At the HSE06@PBE level, the (100) surface of GeSiO4 (P21) (13.2 Å film) shows a theoretical direct band gap of 2.853 eV.
According to HSE06@PBE, a (110)-oriented surface of Ga2InP3 (Cmc21) (film 11.7 angstroms in thickness) has a theoretical direct band gap of 2.301 eV.
At the HSE06 level, a (11-20)-oriented surface of AlGa2BAs4 (P3m1) (film 9.6 angstroms in thickness) shows a theoretical direct band gap of 1.663 eV.
At the HSE06 level, PbSb2O6-type strontium metaantimonate shows a theoretical direct band gap of 4.567 eV.
At the LDA+SOC level, an ultrathin sheet of 3R-molybdenum diselenide (3-layer stack) shows a theoretical direct band gap of 1.279 eV. In the lab, bulk MoSe2 (P63/mmc) shows a smallest direct gap of 1.54 eV (spectroscopic ellipsometry).
At the HSE06 level, the (10-10) surface of Pb2SnSeTe2 (P-3m1) (15.7 Å film) shows a theoretical direct band gap of 0.937 eV.
According to HSE03, the (111) surface of Cu2O (Pn-3m) (10.0 Å film) has a theoretical direct band gap of 1.565 eV. When bulk Cu2O (Pn-3m) is measured, the band gap is 2.17 eV (0 K, direct).
At the PBE+D3(BJ) level, silicon disulfide (P42/nmc) shows a theoretical direct band gap of 1.925 eV.
At the PBE0@PBE level, a (010)-oriented surface of Pb3SSe2 (Immm) (film 6.0 angstroms in thickness) shows a theoretical direct band gap of 2.684 eV.
According to r2SCAN, a (110)-oriented surface of zinc blende ZnS (F-43m) (film 11.4 angstroms in thickness) has a theoretical direct band gap of 2.932 eV. Measurements on bulk ZnS (zinc blende, F-43m) find a band gap of 3.7 eV.
According to PBE+D3, cubic diamond (carbon) has a theoretical direct band gap of 5.632 eV. In experiments on C (Fd-3m), the smallest direct gap is 7.4 eV (diamond, 298 K).
At the HSE06@PBE level, Al2LiNaSe4 (C2221) shows a theoretical direct band gap of 3.545 eV.
According to HSE06@PBE, an ultrathin sheet of MoWS2Se2 (Cm) (1 monolayer) has a theoretical direct band gap of 2.269 eV. When MoWS2Se2 (alloy, P63/mmc) is measured, the optical gap is 1.74 eV (nanostructure, UV-Vis absorbance).
According to PBE+D3(BJ), WSSe (P-3m1) has a theoretical direct band gap of 1.713 eV. When WSSe (alloy, P63/mmc) is measured, the optical gap is 1.77 eV (1 layer, micro-photoluminescence peak).
According to HSE06@PBE, a (001)-oriented surface of rutile-type silica (film 8.1 angstroms in thickness) has a theoretical direct band gap of 4.401 eV. As measured, bulk SiO2 (P42/mnm) has an optical gap of 8.75 eV (single crystal, 290 K, optical absorption threshold).
According to r2SCAN, wurtzite indium antimonide has a theoretical direct band gap of 0.318 eV. Measurements on InSb (sphalerite, F-43m) find a band gap of 0.18 eV (at Γ).
At the PBE level, the (010) surface of Ta2O5 (Cmmm) (6.5 Å film) shows a theoretical direct band gap of 2.721 eV. Measurements on bulk Ta2O5 (Amm2) find a band gap of 4.0 eV (powder, diffuse reflectance).
At the PBE level, the (11-20) surface of Pb3SSeTe (P3m1) (4.4 Å film) shows a theoretical direct band gap of 1.600 eV.
According to r2SCAN, ordered In0.5Ga0.5As (P3m1) has a theoretical direct band gap of 0.174 eV. When In0.5Ga0.5As (alloy, F-43m) is measured, the band gap is 0.75 eV.
According to optB88-vdW, a (11-20)-oriented surface of SnGe4C (P3m1) (film 3.9 angstroms in thickness) has a theoretical direct band gap of 0.561 eV.
According to revTPSS, a (110)-oriented surface of chalcopyrite SnMgP2 (film 4.2 angstroms in thickness) has a theoretical direct band gap of 1.690 eV.
At the HSE06 level, the (11-20) surface of YAlN2 (R3m) (6.8 Å film) shows a theoretical direct band gap of 2.356 eV.
At the HSE06@PBE level, a (110)-oriented surface of AgO4I (I-42m) (film 11.1 angstroms in thickness) shows a theoretical direct band gap of 2.486 eV.
According to LDA, a (11-20)-oriented surface of rhombohedral germanium telluride (film 10.6 angstroms in thickness) has a theoretical direct band gap of 0.569 eV.